DFT results

SrPtTeO6 in P312 by HSE06 hybrid DFT -> calculated smallest direct gap 4.119 eV
K2GeSeTe in P21/m by HISS -> volume 36.5 Å³/atom
TiNiCuSi2 in I-4m2 by HSE06 hybrid DFT -> calculated band gap 0.00 eV
RbAu3S2 in P-3m1, lattice fixed to that of CsAu3S2 by B1WC -> calculated smallest direct gap 3.368 eV
CaBi in P63/mmc, +1.6% equibiaxial strain in (0001) by DFT-LDA -> volume 33.3 Å³/atom
AlGaN2 in R3m, -0.8% biaxial strain in the (0001) plane by r2SCAN meta-GGA -> lowest optical phonon at the zone centre (negative if imaginary) 117.0 cm⁻¹, mean electronic relative permittivity 4.768, long-wavelength refractive index (mean over directions) 2.184, birefringence (extraordinary less ordinary index) 0.006; vs experiment: Al0.5Ga0.5N (alloy, P63mc): electronic permittivity = 4.4 (film, in the basal plane, infrared ellipsometry)
Au2PtZn4 in R-3m by r2SCAN+SOC -> volume 16.1 Å³/atom
FeAl2 in Fmmm by PET-OMat-S (machine-learned potential) -> volume 15.1 Å³/atom
Y6InBiC2 in Fm-3m by HSE12 -> density of states within about 0.4 eV of the Fermi level 0.369 states/eV per atom, shear modulus (Hill average) 67.29 GPa, Young's modulus (Hill average) 159.5 GPa, elastic constant C11 183.8 GPa, elastic constant C12 34.62 GPa, elastic constant C44 62.83 GPa
Sr2Mn2OS2F2 in I4/mmm by vdW-DF2 -> net magnetic moment 0.00 μB/atom
InAuSn in I4/mmm by MACE-MPA-0 (machine-learned potential) (remark: without LO-TO splitting) -> highest zone-center phonon frequency 138 cm-1
ordered KSi0.5Ge0.5H3 in Pm by SCAN+rVV10 -> volume 15.7 Å³/atom
V2MoRe in F-43m, on the lattice of V2MoCr by HSE03 -> calculated band gap 0.00 eV
AlN in Fm-3m, -1% biaxial strain in the (111) plane by DFT (PBEsol) -> volume 8.1 Å³/atom; vs experiment: unstrained AlN (P63mc): volume = 10.43 Å³/atom (diffraction)
Hf4AuZn in Cmmm by GAM -> lowest optical phonon at the zone centre (negative if imaginary) 81.04 cm⁻¹
CuSeO3 (cupric selenite) in P-1 by PBEsol+DMFT (remark: not the ground state) -> largest lasting moment of a d shell in the paramagnet 0.913 μB, largest instantaneous moment of a d shell 0.967 μB
NbRh2Al in P4/mmm, lattice fixed to that of MoRh2Al by r2SCAN meta-GGA -> resistivity from phonons at 300 K (in the basal plane) 10.04 μΩ cm, resistivity from phonons at 300 K (along c) 8.399 μΩ cm, electron-phonon coupling constant λ 0.514, electrons' mean free path at 300 K 12.74 nm
TiRuAuPt in Pmmm by r2SCAN meta-GGA -> density 14.89 g/cm³, mean distance to the nearest neighbour 2.727 Å, lattice constant a 3.786 Å, lattice constant b 3.926 Å, lattice constant c 4.061 Å, mean distance from the Au site to its 12 nearest neighbours 2.776 Å
ScHfMo4 in F-43m, 5 GPa by PET-OMat-S (machine-learned potential) -> volume 17.6 Å³/atom
Ba2SiSe5 in Cm by r2SCAN meta-GGA -> lowest optical phonon at the zone centre (negative if imaginary) 33.20 cm⁻¹, mean electronic relative permittivity 5.458, long-wavelength refractive index (mean over directions) 2.336
2H-WSe2 in P63/mmc, +0.75% biaxial strain in the (0001) plane by r2SCAN+D3(BJ) -> energy relative to the unstrained cell 1.634 meV/atom, mean in-plane stress, positive in tension 1.755 GPa
VPd2 in Immm by HSE06 hybrid DFT (remark: without LO-TO splitting) -> highest zone-center phonon frequency 232 cm-1
Mn3Ir in Pm-3m by optB86b-vdW (remark: doubtful) -> net magnetic moment 0.33 μB/atom
HfNbC in Pmn21 by PET-OMat-S (machine-learned potential) (remark: doubtful: the cell is unstable against strain in DFT) -> shear modulus (Hill average) 115.0 GPa, Young's modulus (Hill average) 291.5 GPa, Poisson's ratio (Hill average) 0.268, longitudinal speed of sound in a polycrystal 5.959 km/s, transverse speed of sound in a polycrystal 3.357 km/s, elastic Debye temperature 447.1 K